Simulation summary

[r²SCAN] ThMnSe3 [#63] (remark: not the ground state): density of electronic states g(E) within roughly 0.2 eV on either side of the Fermi level = 0.041 states/eV per atom, spin polarization near the Fermi level = 6.52 %, largest atomic spin magnetic moment = 4.256 Bohr magnetons
[GFN1-xTB (tight binding)] InAl2P3 [P3m1], -2.4% biaxial strain in the (0001) plane: total energy per atom referenced to zero strain = 11.89 meV/atom, mean biaxial stress (tension positive) = -3.545 GPa
[PET-OMAD-S (machine-learned potential)] MgCu6Zn [P4/mmm]: K0 = 118 GPa
[PBE] thortveitite-type scandium disilicate (remark: doubtful: it includes the strain energy of another functional's geometry): formation energy = -3.19 eV per atom
[SCAN] CoAg [#99]: density of electronic states g(E) within roughly 0.2 eV on either side of the Fermi level = 0.624 states/eV per atom, spin polarization near the Fermi level = -54.96 %, largest atomic spin magnetic moment = 2.070 Bohr magnetons
[RPBE] Ga6AlP3As4 [R3m], -1% biaxial strain in the (0001) plane: calculated minimum direct energy gap = 1.308 eV
[PBE+D3(BJ)] Sb2AlP2As [#8]: V/N = 26.7 Å³/atom
[HSE06@PBE] Al4Se3S [P3m1], +1.6% biaxial strain in the (0001) plane, other dimensions held: calculated minimum direct energy gap = 2.712 eV
[LDA] Y3BiO4Se2 [#38], +1% isotropic strain within the (010) plane: average electron effective mass = 0.99 mₑ
[PBE] lacunar spinel Mo4AlS8 [#216], +0.75% isotropic strain within the (001) plane: largest atomic spin magnetic moment = 0.000 Bohr magnetons
[PBEsol] Pb2ScTaO6 [Amm2]: calculated minimum direct energy gap = 2.783 eV
[PBE] 3C-gallium phosphide: V/N = 20.9 Å³/atom; vs expt.: volume = 20.24 Å³/atom (diffraction)